LiBi4Ta3O14 [C2/c] was studied in MACE-MPA-0 (machine-learned potential), where its ΔH_f equals -2.31 eV atom⁻¹.
Pb2Hg2SeTe3 [R-3m] was studied in PET-MAD-S 1.6 (machine-learned potential), where its ΔH_f equals -0.28 eV atom⁻¹.
Within r2SCAN meta-GGA, SrVF6 [Fm-3m] (on the lattice of SrMoF6) is found to have a spin polarization P close to the Fermi level of 100 % and a highest spin moment of any atom of 0.883 Bohr magnetons.
LiBa2CuO4 [P4/mmm] (lattice fixed to that of LiSr2CuO4) was studied in N12, where its elastic tensor component C44 equals 84.64 GPa, its isotropic Poisson ratio (VRH) equals 0.316, its polycrystalline longitudinal elastic wave velocity v_l equals 6.225 km s⁻¹, its transverse acoustic velocity v_T in polycrystalline form equals 3.228 km s⁻¹ and its elastic Debye temperature θ_D equals 458.4 K.
Hg3Zn2Te5 [R3m] was studied in HSE06 hybrid DFT, where its calculated E_gap equals 0.46 eV.
Within r2SCAN meta-GGA, AuSnP [C2] is found to have a crystallographic density D_x of 8.298 g cm⁻³, a mean nearest-neighbour (NN) spacing of 2.405 angstrom, a cell length a of 7.596 angstrom, a cell parameter along the b axis of 6.360 angstrom, a c-axis length of 6.486 angstrom and a lattice angle β of the conventional cell of 117.7 °.
Within DFT (PBEsol), NiAs-type MoN is found to have an average volume per atom of 9.8 Å³ per atom. As measured, MoN (P63mc) has a volume of 10.01 Å³/atom (diffraction).
CoCu [P3m1] (pressure: 2 GPa) was studied in MACE-MPA-0 (machine-learned potential), where its average volume per atom equals 11.3 Å³ per atom.
Within HSE06 hybrid DFT, Ni3Ag2IrCu9 [Cm] (remark: doubtful: it includes the strain energy of another functional's geometry) is found to have a ΔH_f of 0.14 eV atom⁻¹.
MnOs6Ga6 [Immm] (lattice fixed to that of MnFe6Ga6) was studied in r2SCAN meta-GGA, where its calculated E_gap equals 0.00 eV.
TaW5Re [Fmm2] was studied in DFT (PBEsol), where its average volume per atom equals 15.8 Å³ per atom.
Within PET-OMat-S (machine-learned potential), ScHfN [P-6m2] (pressure: 10 GPa) is found to have an average volume per atom of 14.6 Å³ per atom.
NbV4Rh5 [P4/mmm] was studied in optPBE-vdW, where its mean density of states in a window of roughly ±0.2 eV centred on E_F equals 1.091 states/eV per atom.
Rb3KZn2Pb2 [Pm] ((001) biaxial strain, ε_∥ = -2.25%, ε_⊥ = 0) was studied in r2SCAN meta-GGA, where its calculated E_gap equals 0.51 eV.
Mg2LuBiO6 [R3] was studied in r2SCAN meta-GGA, where its elastic tensor component C33 equals 209.6 GPa, its elastic tensor component C44 equals 85.06 GPa, its isotropic Poisson ratio (VRH) equals 0.261, its polycrystalline longitudinal elastic wave velocity v_l equals 5.821 km s⁻¹, its transverse acoustic velocity v_T in polycrystalline form equals 3.313 km s⁻¹ and its elastic Debye temperature θ_D equals 478.6 K.
Mg4Pt2PdAg [R-3m] was studied in PET-OMat-S (machine-learned potential), where its ΔH_f equals -0.68 eV atom⁻¹.
Sr2CuF6 [Cmce] (uniaxially strained by +1% along [100]) was studied in PET-OMat-S (machine-learned potential), where its average volume per atom equals 15.6 Å³ per atom. In experiments on unstrained Sr2CuF6 (Cmce), the volume is 14.88 Å³/atom (diffraction).
Within rVV10, C11H15CuCl2N2O2 [P1] (pressure: 2 GPa) (remark: doubtful: the cell isn't fully relaxed) is found to have an average volume per atom of 8.9 Å³ per atom.
Within SCAN+rVV10, YScCO [R-3m] is found to have a calculated minimum direct energy gap of 0.577 eV.
Within HSE06 hybrid DFT, CoAg2Cu2 [I4/mmm] ((001) biaxial strain, ε_∥ = +2%, ε_⊥ = 0) is found to have a calculated E_gap of 0.00 eV.
NiSi [Pmmn] was studied in PBEsol+DMFT, where its largest long-lived d-shell local moment in the paramagnetic state equals 0.020 Bohr magnetons, its instantaneous d-shell moment (maximum over sites) equals 0.968 Bohr magnetons and its mass enhancement m*/m equals 1.112.
Ba2HfNbO6 [Fm-3m] ((111) biaxial strain, ε_∥ = +3%, ε_⊥ = 0) was studied in r2SCAN meta-GGA (remark: doubtful), where its energy relative to the unstrained structure equals 29.63 meV atom⁻¹.
Ni2B [I4/mcm] was studied in SCAN (remark: doubtful: it includes the strain energy of another functional's geometry), where its ΔH_f equals -0.29 eV atom⁻¹. Experimentally, it has a formation enthalpy of -0.22 eV/atom (tetragonal, 298 K).
Within optB88-vdW, Zn3CdIr4Rh4Al4 [P-43m] (lattice fixed to that of Mg3CdIr4Rh4Al4) is found to have a calculated E_gap of 0.00 eV.